Within r²SCAN, Au$_{2}$P$_{3}$ (C2/m) is found to have an E$_{form}$ of -0.17 eV/atom. As measured, it has a formation enthalpy of -23.3 kcal/mol (298 K).
Within HSE, elpasolite Cs$_{2}$KAlF$_{6}$ is found to have a computed VBM–CBM gap of 9.20 eV.
Within DD-RSH-CAM with spin-orbit coupling, Cs2AgIrF6 (Fm-3m) is found to have a computed VBM–CBM gap of 6.29 eV.
Within r2SCAN, averaged at 300 K, CaIn$_{2}$P$_{2}$ (P6$_{3}$/mmc) is found to have an average hole effective mass of 0.22 m₀.
Within phonons at Γ and the response to a field (r2SCAN+rVV10), tin(IV) sulfide (Pc) (temperature: 300, carriers: holes, doping: 19) is found to have a static dielectric constant ε$_{s}$ (AMSET input) of 14.4 and an effective polar-optical-phonon (POP) energy of 32 meV.
Si(OH)F3 (C2221) was studied in r²SCAN, where its volume per atom equals 8.8 A^3/atom.
Within r²SCAN, Ce2MnN3 (Immm) is found to have a calculated density of 7.60 g/cm³, an E$_{hull}$ (compound itself excluded from the hull) of -108 meV/atom, a cohesive energy E$_{c}$ of 5.74 eV/atom and a N(E$_{F}$) of 0.70 per eV per atom.
rock-salt ScAs (Fm-3m) was studied in r²SCAN, where its volume per atom equals 20.5 A^3/atom. Experimentally, it has a volume of 20.39 Å³/atom (diffraction).
strontium zirconium oxide (Pnma) was studied in r2SCAN+rVV10, where its volume per atom equals 13.8 A^3/atom. In the lab, it shows a volume of 13.79 Å³/atom (diffraction).
PbBeSiO$_{4}$ (Cc) was studied in HSE, where its computed direct band gap equals 5.34 eV.
Within r2SCAN+rVV10, Pt$_{5}$CdAs (P4/mmm) is found to have a net spin moment of 0.00 μB/atom.
Na$_{2}$Ta$_{3}$O$_{6}$ (P$\bar{6}$2m) was studied in r2SCAN+rVV10, where its calculated density equals 8.74 g/cm³, its E$_{hull}$ (compound itself excluded from the hull) equals 80 meV/atom, its cohesive energy E$_{c}$ equals 6.62 eV/atom and its N(E$_{F}$) equals 0.17 per eV per atom.